DFT results

delafossite copper gallium oxide (R-3m, rhombohedral)
functional: r2SCAN
heat of formation: -1.51 eV/atom

Zn2GeTe4 (I-4, tetragonal)
functional: HSE06
heat of formation: -0.36 eV/atom

Cr4AlS8 (F-43m, cubic)
functional: r2SCAN
heat of formation: -1.03 eV/atom

AuGd (Cmcm, orthorhombic)
functional: r2SCAN
heat of formation: -0.88 eV/atom

Ga3Nb2Hf3 (P6_3/mcm, hexagonal)
functional: r2SCAN
heat of formation: -0.54 eV/atom

ZrNd2CaN4 (Fmm2, orthorhombic)
functional: r2SCAN
heat of formation: -1.62 eV/atom

As3Se4 (C2/m, monoclinic)
functional: r2SCAN+rVV10
heat of formation: -0.01 eV/atom

TlIn4 (I4/m)
functional: r2SCAN+rVV10
heat of formation: 0.01 eV/atom

Pb3Te4 (R-3m, rhombohedral)
functional: r2SCAN+rVV10
heat of formation: -0.29 eV/atom

HfMoN2 (P63/mmc)
functional: HSE06
heat of formation: -0.73 eV/atom

Ni3GeH (Pm-3m)
functional: r2SCAN+rVV10
heat of formation: -0.20 eV/atom

wurtzite gallium phosphide
functional: r2SCAN
heat of formation: -0.52 eV/atom
measured: GaP (F-43m): formation enthalpy -100 kJ/mol, or -0.53 eV/atom (298 K, thermochemical tables)

CoSc2 (I4/mcm, tetragonal)
functional: r2SCAN
heat of formation: -0.13 eV/atom
measured: formation enthalpy -80.09 kJ/mol, or -0.2767 eV/atom (powder, direct synthesis calorimetry)

GaAgHo (C2/m, monoclinic)
functional: r2SCAN
heat of formation: -0.54 eV/atom

RuCuO4 (Pnc2, orthorhombic), non-spin-polarized
functional: r2SCAN
heat of formation: -0.83 eV/atom

LaPdCuSi2 (I-4m2)
functional: r2SCAN
heat of formation: -0.79 eV/atom